Simulation summary

Formula, Symmetry, Case, Method, Remark, Result, measured
Chevrel-phase LiMo6Se8, -, -3% biaxial strain in the (0001) plane, GGA-PBE, -, mean density of states in a window of roughly ±0.4 eV centred on EF 0.509 states/eV per atom, -
rhombohedral K2TaNbO6, "R3m, no. 160", -, HSE06@PBE, -, "calculated direct gap Eg,dir 3.855 eV", -
ZrWC2, P-6m2, +1.2% biaxial strain in the (0001) plane, GGA-PBEsol, -, calculated energy band gap 0.0 eV, -
awaruite (Ni3Fe), -, -, GGA-PBEsol, -, bulk modulus B0 227 GPa, -
NaCl-type ZnS, -, -, GGA-PBE, -, ΔE (vs. P3m1 phase) 318.0 meV per atom, -
rhombohedral RbGeI3, R3m, +3% biaxial strain in the (10-10) plane, vdW-DF-cx, "doubtful: the k-mesh, or the interpolation on it, may be too coarse", harmonic mean of the directional hole effective masses 0.113 m₀; strain energy per atom 5.860 meV per atom, -
clinopyroxene MgGeO3, "C2/c, no. 15", "+4.5% uniaxial strain along [001], other dimensions held", GGA-PBE, -, CBM effective mass 0.34 m₀, -
orthorhombic SnSiO4, "Cmmm, no. 65", on the lattice of SnGeO4, MACE-MPA-0 (machine-learned potential), without LO-TO splitting, highest phonon wavenumber at q = 0 (without LO–TO splitting) 735 cm-1, -
VTe2, -, "2D sheet, +2% biaxial strain in its plane", LDA, doubtful, strain energy per atom 6.167 meV per atom, -
HfNbTi2Si4, Pmm2, at 12 GPa, TPSS, -, mean density of states in a window of roughly ±0.2 eV centred on EF 0.540 states/eV per atom, -
fcc Co, -, -, r²SCAN, -, mean density of states in a window of roughly ±0.2 eV centred on EF 0.667 states/eV per atom; mean carrier speed at the Fermi energy 5.485 10⁵ m/s; spin polarization around the Fermi energy -63.57 %; maximum local spin moment 1.981 Bohr magnetons, "Co (cubic close-packed (fcc), nanocrystalline, Fm-3m): ordered moment 1.8 μB (film, 21.6 nm, for Co, 300 K, SQUID magnetometry)"
zinc-blende InSb, -, -0.5% uniaxial strain along [111], PET-MAD-S 1.6 (machine-learned potential), -, atomic volume 35 A^3/atom, unstrained InSb (F-43m): volume 34.12 Å³/atom (diffraction)
hexagonal Zr3Fe4Sb2, "P-62m, no. 189", -, GGA-PBEsol, -, calculated energy band gap 0.0 eV, -
orthorhombic In3PNSb, "Imm2, no. 44", -, PBE+D4, -, E_f 0.1 eV atom⁻¹, -
NaCl-type ScP, -, -, GGA-PBE, -, atomic volume 19 A^3/atom, volume 18.74 Å³/atom (diffraction)
GaAl5PAs5, Cm, -, r²SCAN, -, harmonic mean of the directional hole effective masses 0.256 m₀, -
rhombohedral Co3NiGe4, "R3, no. 146", -1.6% biaxial strain in the (0001) plane, BLYP, "doubtful: the k-mesh, or the interpolation on it, may be too coarse", mean density of states in a window of roughly ±0.2 eV centred on EF 0.488 states/eV per atom, -
La2Co6Ge3, P-62m, -, GGA-PBE, -, atomic volume 17 A^3/atom, -
Mg4Ta2S9, P-3c1, -, r²SCAN, -, CBM effective mass 0.55 m₀, -
trigonal Al4TeSeS2, "P3m1, no. 156", -, LDA, doubtful: the gap is so narrow that the bands may be inverted, CBM effective mass 0.45 m₀, -
monoclinic Sc2AlGaSiO8, "Cm, no. 8", -, GGA-PBEsol, -, CBM effective mass 0.91 m₀, -
Cu3V2CoO6, C2, -, PBE+U, -, lattice parameter a 5.337 Å; lattice parameter b 9.161 Å; c 6.026 Å; angle β between the conventional lattice vectors a and c 107.0 deg, -
Ni3Cu3In2, R-3m, -, PET-OMat-S (machine-learned potential), without LO-TO splitting, highest phonon wavenumber at q = 0 (without LO–TO splitting) 216 cm-1, -
Sc3HfCu8, R3m, -, LDA, -, mean density of states in a window of roughly ±0.4 eV centred on EF 0.856 states/eV per atom, -